{"compound": "fcc Ni", "method": "revTPSS", "net spin moment [μB per atom]": 0.7, "measured": "saturation moment per atom = 0.6 μB (bulk value)"}
{"compound": "Ti4Co5Ni", "space_group": "P4/mmm", "method": "DFT (LDA)", "remark": "doubtful", "net spin moment [μB per atom]": 0.1}
{"compound": "NiFe", "space_group": "R-3m", "system": "biaxially strained by +1.5% in the (0001) plane, cell otherwise fixed", "method": "DFT-PBEsol", "net spin moment [μB per atom]": 1.6, "measured": "unstrained Fe0.5Ni0.5 (alloy, Fm-3m): saturation moment per atom = 1.69 μB (experimental value quoted from Swartzendruber et al.)"}
{"compound": "MnVC2", "space_group": "Amm2", "method": "DFT-PBEsol", "net spin moment [μB per atom]": 0.1}
{"compound": "Li3Co3MnO8", "space_group": "R-3m", "method": "DFT (r2SCAN)", "net spin moment [μB per atom]": 0.2}
{"compound": "RbLaRu2O6", "space_group": "P4/mmm", "method": "optB86b-vdW", "net spin moment [μB per atom]": 0.1}
{"compound": "NaRu3Si2", "space_group": "P6/mmm", "method": "DFT-PBEsol", "net spin moment [μB per atom]": 0.2}
{"compound": "CoNiIn2", "space_group": "P4/mmm", "system": "biaxially strained by +2% in the (100) plane", "method": "DFT (r2SCAN)", "net spin moment [μB per atom]": 0.3}
{"compound": "SbVSe4", "space_group": "P-6m2", "system": "biaxially strained by +2% in the (11-20) plane", "method": "DFT (LDA)", "net spin moment [μB per atom]": 0.1}
{"compound": "L10 PtMn", "system": "uniaxially strained by +3% along [001]", "method": "DFT-PBE", "net spin moment [μB per atom]": 0.0}
{"compound": "Ba2NdSbO6", "space_group": "R-3", "system": "uniaxially strained by -1.2% along [0001]", "method": "DFT-PBEsol", "net spin moment [μB per atom]": 0.3}
{"compound": "Fe7CoPdNi5", "space_group": "P4mm", "system": "biaxially strained by -1.5% in the (001) plane, cell otherwise fixed", "method": "vdW-DF-C09", "net spin moment [μB per atom]": 1.6}
{"compound": "MnNiAlSn", "space_group": "F-43m", "method": "MS2", "net spin moment [μB per atom]": 1.0}
{"compound": "CdCl2-type MnCl2", "space_group": "R-3m", "system": "on the lattice of CdCl2", "method": "DFT (r2SCAN)", "net spin moment [μB per atom]": 1.7}
{"compound": "Sr2MnPtO6", "space_group": "P4/mmm", "method": "HSEsol", "net spin moment [μB per atom]": 0.4}
{"compound": "Li2NbOsO6", "space_group": "R3", "method": "DFT-PBEsol", "net spin moment [μB per atom]": 0.2}
{"compound": "MnSiSb2", "space_group": "P3m1", "system": "biaxially strained by +3% in the (0001) plane, cell otherwise fixed", "method": "DFT-PBEsol", "net spin moment [μB per atom]": 0.9}
{"compound": "Ba5Ta2V2O15", "space_group": "P-3m1", "method": "PBE+U", "net spin moment [μB per atom]": 0.0}
{"compound": "NaY2FeO6", "space_group": "R-3", "system": "uniaxially strained by +1.5% along [0001]", "method": "DFT (r2SCAN)", "net spin moment [μB per atom]": 0.3}
{"compound": "LaCrTeO6", "space_group": "P-31c", "system": "uniaxially strained by +0.75% along [11-20]", "method": "DFT-PBEsol", "net spin moment [μB per atom]": 0.3}
{"compound": "Mo9PtCoCu", "space_group": "P4mm", "method": "DFT-PBE", "net spin moment [μB per atom]": 0.0}
{"compound": "rutile-type NiF2", "system": "uniaxially strained by +1.6% along [110]", "method": "DFT-PBEsol", "net spin moment [μB per atom]": 0.0}
{"compound": "Fe3GaO6", "space_group": "R3", "system": "biaxially strained by +1% in the (0001) plane", "method": "DFT-PBEsol", "net spin moment [μB per atom]": 0.5}
{"compound": "K4CdMn3F12", "space_group": "Cmmm", "method": "PBE+U", "net spin moment [μB per atom]": 0.2}
{"compound": "Mn2Fe2N", "space_group": "Cmmm", "system": "uniaxially strained by -2.25% along [001]", "method": "DFT-PBEsol", "remark": "doubtful", "net spin moment [μB per atom]": 1.5}
{"compound": "TiBiAl2O6", "space_group": "R32", "method": "PW91", "net spin moment [μB per atom]": 0.1}
{"compound": "Fe2InO4", "space_group": "R-3m", "system": "(10-10)-layered antiferromagnetic order", "method": "DFT-PBE", "net spin moment [μB per atom]": 0.0}
{"compound": "LiCo5O8", "space_group": "Pmna", "method": "PBE+U", "net spin moment [μB per atom]": 0.0}
{"compound": "PbMnS3", "space_group": "P63mc", "method": "hybrid DFT (HSE06)", "net spin moment [μB per atom]": 0.6}
{"compound": "K2AgFeF6", "space_group": "Fm-3m", "system": "uniaxially strained by +2% along [111]", "method": "DFT (r2SCAN)", "remark": "not the ground state", "net spin moment [μB per atom]": 0.5}
{"compound": "Mn3NiN", "space_group": "P4/mmm", "system": "uniaxially strained by -1% along [110]", "method": "DFT-PBEsol", "net spin moment [μB per atom]": 0.9}
{"compound": "SbFeO3", "space_group": "R3m", "method": "r2SCAN+rVV10", "net spin moment [μB per atom]": 0.0}